DFT (PBE) predicts that cubic perovskite BiGaO3 has a bulk modulus B_0 of 172 GPa. MACE-MPA-0 (machine-learned potential) predicts that tetragonal ordered Mn3Si0.5Ge0.5C in P4/mmm has a bulk modulus B_0 of 110 GPa. DFT (r2SCAN) predicts that tetragonal ZrTaC2 in P4/mmm has a bulk modulus B_0 of 282 GPa. DFT (r2SCAN) predicts that cubic ordered AlAs0.25P0.75 in P-43m has a bulk modulus B_0 of 87 GPa. DFT-LDA gives tetragonal CdCuO2 in P-4m2 a bulk modulus B_0 of 152 GPa. PBE+D3(BJ) gives trigonal ordered Zr0.5Ti0.5Se2 in P-3m1 (using the ZrTiS4 cell parameters) a bulk modulus B_0 of 77 GPa. MACE-MPA-0 (machine-learned potential) predicts that InTe in Fm-3m has a bulk modulus B_0 of 36 GPa. Experiment gives it a bulk modulus of 69.7 GPa (6-coordinate). DFT (PBEsol) predicts that NaCl-type indium monoantimonide has a bulk modulus B_0 of 57 GPa. In experiments on InSb (zincblende, F-43m), the bulk modulus is 47 GPa. DFT-LDA gives ceria (CeO2) in Fm-3m a bulk modulus B_0 of 206 GPa. Experiment gives it a bulk modulus of 220 GPa (powder, high-pressure synchrotron X-ray diffraction). GFN1-xTB (tight binding) gives B1 indium mononitride a bulk modulus B_0 of 124 GPa. Measurements on InN (Fm-3m) find a bulk modulus of 163 GPa (rock-salt, high-pressure phase, zero-pressure value, energy-dispersive XRD). DFT (PBE) gives orthorhombic ordered TiGa0.5Al0.5 in Pmmm a bulk modulus B_0 of 117 GPa. PET-OMat-S (machine-learned potential) predicts that rhombohedral W2Ru3 in R-3m has a bulk modulus B_0 of 275 GPa.